Task: estimate the LDA result for AlB3N4 (Imm2).
Answer: calculated lowest direct band-gap energy E_dir 2.741 eV

Task: estimate the B3LYP result for Bi2Mg2Ca (P-3m1) (-4.5% strain along [11-20], no Poisson relaxation).
Answer: calculated lowest direct band-gap energy E_dir 1.899 eV

Q: What does GGA-PBE give for Al4PAs2Sb (Cm) (fixed Ga4PAs2Sb cell)?
A: The calculated lowest direct band-gap energy E_dir is 0.982 eV.

Task: estimate the rev-vdW-DF2 result for InGaSe2 (P3m1) (+3% uniaxial strain along [11-20]) (remark: doubtful: the gap is so narrow that the bands may be crossed or inverted).
Answer: calculated lowest direct band-gap energy E_dir 0.052 eV

As measured, BeO (P63mc) has a band gap of 10.4 eV.
Task: estimate the PBE+D3 result for BeO (Fm-3m).
Answer: calculated lowest direct band-gap energy E_dir 8.205 eV

Task: estimate the PBE0 result for PbAl2ZrO6 (I-42m).
Answer: calculated lowest direct band-gap energy E_dir 4.695 eV

Q: What does MS2 give for PbSiO3 (Pm-3m)?
A: The calculated lowest direct band-gap energy E_dir is 3.170 eV.

Q: What does PBE0@PBE give for ZrHf2S6 (C2/m) (-3% biaxial strain parallel to (001))?
A: The calculated lowest direct band-gap energy E_dir is 2.241 eV.

Q: What does HSE06@PBE give for CaSrNCl (R3m) (+3.6% biaxial strain parallel to (0001))?
A: The calculated lowest direct band-gap energy E_dir is 3.241 eV.

Task: estimate the HSEsol result for SnNa2Br3I3 (Fmm2).
Answer: calculated lowest direct band-gap energy E_dir 1.355 eV

Task: estimate the GGA-PBEsol result for Mg5S2Se2Te (R3m).
Answer: calculated lowest direct band-gap energy E_dir 1.220 eV

Q: What does HSEsol give for an atomically thin sheet of InTe (fixed InSe cell)?
A: The calculated lowest direct band-gap energy E_dir is 2.538 eV.

Task: estimate the GGA-PBEsol result for Mg2OS (P-6m2) (10 GPa).
Answer: calculated lowest direct band-gap energy E_dir 1.041 eV

In experiments on SnSe (Pnma), the smallest direct gap is 1.2 eV (orthorhombic, 300 K).
Task: estimate the GW (G0W0 from PBE) result for alpha-SnSe (Pnma).
Answer: calculated lowest direct band-gap energy E_dir 0.919 eV

Q: What does r²SCAN give for GeSiO4 (F-43m) (on the lattice of SnSiO4)?
A: The calculated lowest direct band-gap energy E_dir is 2.486 eV.

Measurements on Si3N4 (c (cubic), Fd-3m) find a band gap of 4.8 eV.
Q: What does GGA-PBE give for β-Si3N4?
A: The calculated lowest direct band-gap energy E_dir is 4.482 eV.

Q: What does HSEsol give for ScGe2SbTe5 (P3m1) (+3% biaxial strain parallel to (0001))?
A: The calculated lowest direct band-gap energy E_dir is 0.610 eV.

Task: estimate the optB88-vdW result for YTaBr7Cl (P1) (-1.2% biaxial strain in the (100) plane).
Answer: calculated lowest direct band-gap energy E_dir 1.567 eV

Q: What does GGA-PBE give for HfTiO4 (F-43m)?
A: The calculated lowest direct band-gap energy E_dir is 3.991 eV.

Experimentally, AlGaO3 (alloy, R-3c) has a band gap of 6.45 eV (film, XPS energy-loss onset).
Task: estimate the HSE06@PBE result for AlGaO3 (Cm) (-3% biaxial (010) strain at constant perpendicular cell length).
Answer: calculated lowest direct band-gap energy E_dir 5.345 eV

Task: estimate the GGA-PBEsol result for ZnCdS2 (P3m1) (+3% biaxial (0001) strain at constant perpendicular cell length).
Answer: calculated lowest direct band-gap energy E_dir 1.189 eV

Q: What does HSE06@PBE give for an atomically thin sheet of W2Se3Te?
A: The calculated lowest direct band-gap energy E_dir is 1.888 eV.

Task: estimate the r²SCAN result for Cs2S3 (Cmc2_1).
Answer: calculated lowest direct band-gap energy E_dir 1.738 eV

Task: estimate the r²SCAN result for Al2GaYN4 (P3m1).
Answer: calculated lowest direct band-gap energy E_dir 2.823 eV

Task: estimate the PW91 result for RbTl5Cl5Br (Pmmm) (-2.4% biaxial strain parallel to (001)).
Answer: calculated lowest direct band-gap energy E_dir 2.511 eV

Q: What does GW (G0W0 from PBE) give for Cs6O2BrI (P4/mmm)?
A: The calculated lowest direct band-gap energy E_dir is 1.095 eV.

Q: What does HSE give for Na3AsP2H18 (P-3m1) (-0.75% biaxial strain in the (10-10) plane)?
A: The calculated lowest direct band-gap energy E_dir is 1.555 eV.

In experiments on CsBr (Pm-3m), the band gap is 7.3 eV.
Task: estimate the PBE0 result for rock-salt CsBr (Fm-3m).
Answer: calculated lowest direct band-gap energy E_dir 6.333 eV

Q: What does GGA-PBE give for ZnCd2MgO4 (P3m1)?
A: The calculated lowest direct band-gap energy E_dir is 0.208 eV.

Q: What does PBE+D3 give for AlGaN2 (P3m1) (+2% biaxial (0001) strain at constant perpendicular cell length)?
A: The calculated lowest direct band-gap energy E_dir is 2.485 eV.

Q: What does LDA give for PbCd3O4 (I4mm)?
A: The calculated lowest direct band-gap energy E_dir is 0.211 eV.

Task: estimate the PBE+D3(BJ) result for HfS2 (P-3m1) (fixed HfSe2 cell).
Answer: calculated lowest direct band-gap energy E_dir 1.933 eV